crystal & space group & case & experiment & functional & remark & result \\
\hline
cubic PbTiO3 & - & starting symmetry: Pmmm & PbTiO3 (P4mm): bulk modulus = 81.56 GPa & MACE-MPA-0 (machine-learned potential) & - & bulk modulus 176 GPa \\
hexagonal diamond Si & P63/mmc & (0001)-plane biaxial strain: +3% & unstrained Si (4-layer polytype, P63/mmc): highest zone-centre phonon = 516 cm⁻¹ (powder, Raman at room temperature) & DFT (LDA) & without LO-TO splitting & highest zone-center phonon frequency 501 cm⁻¹ \\
Co9PtNi2 & P4/mmm & (001)-plane biaxial strain: +4.5% & - & DFT-PBEsol & doubtful & energy relative to the unstrained cell 31.38 meV/atom \\
PbTa2O6 & Pnma & - & - & DFT-PBEsol & - & lattice constant a 11.07 Å; lattice constant b 7.646 Å; lattice constant c 5.665 Å; density 9.211 g/cm³; mean distance to the nearest neighbour 2.011 Å; shortest distance from Pb to its first shell of neighbours 2.542 Å \\
CoPdSi2 & P4/mmm & - & - & DFT-PBEsol & - & formation energy -0.41 eV per atom \\
TiV2NbO8 & Immm & - & - & optB88-vdW & - & computed band gap 0.00 eV \\
HfZrSe4 & P-3m1 & (0001)-plane biaxial strain: +2.25%, cell clamped out of plane & - & PBE+D3(BJ) & - & mean distance to the nearest neighbour 2.695 Å; shortest distance from Zr to its first shell of neighbours 2.702 Å; longest distance from Zr to its first shell of neighbours 2.702 Å \\
InGa2AlSb4 & R3m & - & - & DFT (LDA) & - & formation energy -0.13 eV per atom \\
InAlN2 & P-6m2 & - & Al0.5In0.5N (alloy, wurtzite, P63mc): optical gap = 2.56 eV (film, sputtered on sapphire, degenerate n-type 10^20-10^21 cm-3, Burstein-Moss shifted) & WC & - & computed band gap 0.67 eV \\
LaBiAl2O6 & I-42m & - & - & DFT-PBEsol & - & lattice constant a 5.312 Å; lattice constant c 7.609 Å; density 7.700 g/cm³; mean distance to the nearest neighbour 2.016 Å \\
β-Cr2N & - & - & density = 6.51 g/cm³ (hexagonal, theoretical density), a = 4.8, c = 4.47 Å (ε, hexagonal) & DFT-PBEsol & - & density 6.990 g/cm³; mean distance to the nearest neighbour 1.901 Å; lattice constant a 4.717 Å; lattice constant c 4.363 Å; mean distance from the Cr site to its 3 nearest neighbours 1.912 Å \\
GdSeS & P4/nmm & applied [100]–[001] shear of +1.12% & - & DFT-PBE & - & computed band gap 0.00 eV \\